Computed values

Mg2TeSe (P4/nmm), 4 + 4 superlattice
functional: PBEsol
theoretical band-gap energy: 0.78 eV

Heusler Co$_2$FeGe (No. 225)
functional: PBE
theoretical band-gap energy: 0.00 eV

CoTe$_2$ (cobalt ditelluride), two-dimensional (2D) nanosheet, bilayer, parallel stacking, Te over Co
functional: LDA
work function: 5.02 eV

Ga4P3N (Amm2)
functional: LDA
a-axis length: 3.654 Å
b-axis lattice constant: 7.338 Å
c-axis length: 10.33 Å
crystallographic density D$_x$: 4.625 g/cm³
average nearest-neighbor distance ⟨d$_{NN}$⟩: 2.146 Å
average nearest-neighbor distance for gallium atoms: 2.100 Å

SbAsFeGaO$_6$ (No. 146), 2/2 superlattice
functional: PBE
remark: not the ground state
crystallographic density D$_x$: 5.125 g/cm³
average nearest-neighbor distance ⟨d$_{NN}$⟩: 1.891 Å
a-axis length: 5.624 Å
c-axis length: 29.69 Å
Sb–neighbour distance averaged over the 3 closest atoms: 2.028 Å
As–neighbour distance averaged over the 3 closest atoms: 1.849 Å

wurtzite gallium monoarsenide (No. 186)
functional: PBE
atomic volume: 23.7 Å³/atom
experimental value: GaAs (F-43m): volume = 22.59 Å³/atom (diffraction)

SnS$_2$ (stannic sulfide), two-dimensional (2D) nanosheet, bilayer, parallel stacking, S over S
functional: PBE+D3(BJ)
EA: 5.23 eV

Li2TaNbN2Cl2 (P3m1), 2 + 2 superlattice
functional: PBEsol
atomic volume: 13.3 Å³/atom

ZrTiBr$_2$, two-dimensional (2D) nanosheet, bilayer, parallel stacking, Br over Ti
functional: LDA
theoretical band-gap energy: 0.00 eV

AgAuCuIn (No. 25), 2/2 superlattice
functional: PBE
density of states within about 0.4 eV of the Fermi energy: 0.292 states/eV per atom

In$_2$AlGaO$_6$ (No. 146)
functional: PBEsol
CBM effective mass: 0.21 m₀

SnBiSbTe$_4$, two-dimensional (2D) nanosheet, bilayer, parallel stacking, Te over Sb
functional: PBEsol
remark: doubtful
ionization potential (IP): 4.86 eV

WTeO$_6$ (No. 155), 2/2 superlattice
functional: PBEsol
enthalpy of formation: -1.53 eV per atom

BiSbTe$_3$, two-dimensional (2D) nanosheet, bilayer, parallel stacking, Te over Te
functional: PBE+D3(BJ)
ionization potential (IP): 4.86 eV

Sn$_2$S$_2$SeTe (No. 6)
functional: SevenNet-l3i5 (machine-learned potential)
remark: doubtful: it relaxed to a cell whose proportions differ from the given one's by over 8%
VRH shear modulus G: 6.02 GPa
aggregate Young's modulus Y (VRH): 16.16 GPa
maximum zone-centre vibrational frequency of the computational cell: 286.5 cm^-1

VS2, sheet, two layers, parallel, S over a deeper S
functional: PBE+D3(BJ)
work function: 5.51 eV

BaSrPt$_2$As$_2$ (No. 164), 1/1 superlattice
functional: LDA
density of states within about 0.4 eV of the Fermi energy: 0.553 states/eV per atom

Fe$_2$NiB$_3$ (No. 63)
functional: PBEsol
remark: doubtful: the average over energy may be far from the value at the Fermi level itself, and can even change the other way
density of states within about 0.4 eV of the Fermi energy: 0.574 states/eV per atom
spin polarization around the Fermi energy: -23.62 %

Sn$_2$GeSiO$_8$ (No. 65)
functional: PBEsol
atomic volume: 10.4 Å³/atom

MnBi$_2$Te$_4$, two-dimensional (2D) nanosheet, 180°-twisted bilayer, Te-on-Bi stacking
functional: rSCAN
magnetization M: 0.71 μB/atom

cubic cerium(IV) oxide
functional: mBJ
theoretical band-gap energy: 2.10 eV
experimental value: band gap = 3.19 eV

YAlSi (No. 63)
functional: LDA
enthalpy of formation: -0.70 eV per atom

Pd$_2$GeSi (No. 31)
functional: PBE
enthalpy of formation: -0.49 eV per atom

FeCoPt$_3$PdNi$_2$ (No. 25), 1/1 superlattice
functional: SevenNet-0 (machine-learned potential)
enthalpy of formation: 0.00 eV per atom